Computed values

formula & symmetry & functional & result & experiment \\
\hline
FePt3 & I4/mmm & r2SCAN+rVV10 & density of states within about 0.2 eV of the Fermi energy 0.815 states/eV per atom; ⟨vF⟩ 3.296 10⁵ m/s; spin polarization near EF -19.12 %; maximum local spin moment 3.473 Bohr magnetons; orbital moment of the most magnetic element 0.090 Bohr magnetons & FePt3 (Pm-3m): ordered moment 3.3 μB (for Fe, neutron diffraction) \\
tetragonal CuGaNiPt & P4/nmm & DFT-HSE06 & density of states within about 0.2 eV of the Fermi energy 0.258 states/eV per atom & - \\
tetragonal MnPd2Pt & P4/mmm & DFT-PBEsol & density of states within about 0.2 eV of the Fermi energy 1.035 states/eV per atom; spin polarization near EF 18.09 %; arithmetic mean of the Voigt and Reuss shear moduli 81.03 GPa; Young's modulus E in the Hill approximation 214.6 GPa; elastic stiffness coefficient c11 267.0 GPa; elastic stiffness coefficient c12 161.3 GPa & - \\
tetragonal Cu3VZr2 & P4/mmm & DFT-PBEsol & density of states within about 0.2 eV of the Fermi energy 1.114 states/eV per atom; arithmetic mean of the Voigt and Reuss shear moduli 28.48 GPa; Young's modulus E in the Hill approximation 80.09 GPa; elastic stiffness coefficient c11 148.2 GPa; elastic stiffness coefficient c12 134.6 GPa; elastic stiffness coefficient c13 136.4 GPa & - \\